First-principles data

r2SCAN+rVV10 run on InAgPdPt in Pmmm finished: electronic density of states near the Fermi level (within about 0.2 eV) = 0.205 states/eV per atom
vdW-DF-cx run on CuSrO₂ in Cmmm finished: electronic density of states near the Fermi level (within about 0.2 eV) = 0.528 states/eV per atom
DFT (LDA) run on Pt₂WS₃Se₃ in Cm finished: electronic density of states near the Fermi level (within about 0.2 eV) = 0.426 states/eV per atom
OFR2 run on SbTeSe₃ in P2₁/m, P = 6 GPa finished: electronic density of states near the Fermi level (within about 0.2 eV) = 0.179 states/eV per atom
DFT-HSE06 run on BiIn₄Se₃ in I4/mmm finished: electronic density of states near the Fermi level (within about 0.2 eV) = 0.318 states/eV per atom
r2SCAN+rVV10 run on MoNb₂Se₄Te₂ in P3m1 finished: electronic density of states near the Fermi level (within about 0.2 eV) = 0.756 states/eV per atom
DFT-HSE06 run on NiCaN in P4₂/mmc finished: electronic density of states near the Fermi level (within about 0.2 eV) = 0.346 states/eV per atom, modulus of rigidity (Hill average) = 58.82 GPa, Young's modulus (Voigt–Reuss–Hill average) = 150.9 GPa, elastic stiffness c11 = 308.7 GPa, elastic stiffness c12 = 57.43 GPa, elastic stiffness c13 = 52.52 GPa
DFT-HSE06 run on Al₃Ru₂ in I4/mmm, P = 7.5 GPa finished: electronic density of states near the Fermi level (within about 0.2 eV) = 0.180 states/eV per atom
r2SCAN+rVV10 run on Ru₂MoTi₃ in P4/mmm finished: electronic density of states near the Fermi level (within about 0.2 eV) = 0.626 states/eV per atom
vdW-DF run on HfCoGa2 in Cmcm finished: electronic density of states near the Fermi level (within about 0.2 eV) = 0.452 states/eV per atom
BLYP run on PdNi₅Si₃ in Amm2 finished: electronic density of states near the Fermi level (within about 0.2 eV) = 0.285 states/eV per atom
MS-B86bl run on CdMgTeSe in P4/mmm finished: electronic density of states near the Fermi level (within about 0.2 eV) = 0.131 states/eV per atom
SOGGA run on NbHfPb₂Se₆ in P4/mmm finished: electronic density of states near the Fermi level (within about 0.2 eV) = 0.464 states/eV per atom
DFT (LDA) run on Ge₂SiC in R3̄m, P = 1.5 GPa finished: electronic density of states near the Fermi level (within about 0.2 eV) = 0.203 states/eV per atom
vdW-DF2 run on Ge3SiC4 in Pm finished: electronic density of states near the Fermi level (within about 0.2 eV) = 0.224 states/eV per atom
DFT-PBEsol run on Mo2Co2Al in Immm, on the lattice of Ti2Co2Al finished: electronic density of states near the Fermi level (within about 0.2 eV) = 1.022 states/eV per atom
vdW-DF3-opt2 run on Hf2Ni2Zn3 in C2/m finished: electronic density of states near the Fermi level (within about 0.2 eV) = 0.569 states/eV per atom
HSEsol+SOC run on Zr₂Te in Cmcm, ε_biax = +3% in the (010) plane finished: electronic density of states near the Fermi level (within about 0.2 eV) = 0.450 states/eV per atom
DFT-r2SCAN run on Mn₂UGe₂ in I4/mmm (remark: doubtful: the average over energy may be far from the value at the Fermi level itself, and can even change the other way) finished: electronic density of states near the Fermi level (within about 0.2 eV) = 1.277 states/eV per atom
DFT-r2SCAN run on La2MnIr4As3 in P-4m2 (remark: not the ground state) finished: electronic density of states near the Fermi level (within about 0.2 eV) = 0.417 states/eV per atom, DOS spin polarization near EF = -22.54 %, largest single-site spin moment (m_max) = 3.717 μ_B
DFT-r2SCAN run on Zn₂Ag₅Al in I4/mmm (remark: doubtful: the k-mesh, or the interpolation on it, may be too coarse) finished: electronic density of states near the Fermi level (within about 0.2 eV) = 0.219 states/eV per atom
mBEEF run on L12-ordered PtFe₃, parallel spin alignment finished: electronic density of states near the Fermi level (within about 0.2 eV) = 0.944 states/eV per atom, average electron speed at the Fermi level = 3.003 10⁵ m/s, DOS spin polarization near EF = -77.09 %, largest single-site spin moment (m_max) = 3.006 μ_B [measured: PtFe3 (Pm-3m): ordered moment = 2.7 μB (for Fe)]
DFT (LDA) run on ZnCrO₂ in R3̄m, using the MoZnO₂ cell parameters finished: electronic density of states near the Fermi level (within about 0.2 eV) = 0.578 states/eV per atom, average electron speed at the Fermi level = 2.352 10⁵ m/s, DOS spin polarization near EF = 80.32 %, largest single-site spin moment (m_max) = 2.267 μ_B
DFT-PBEsol run on Cu₅NiRh in Cm finished: electronic density of states near the Fermi level (within about 0.2 eV) = 0.676 states/eV per atom, DOS spin polarization near EF = -1.19 %, largest single-site spin moment (m_max) = 0.189 μ_B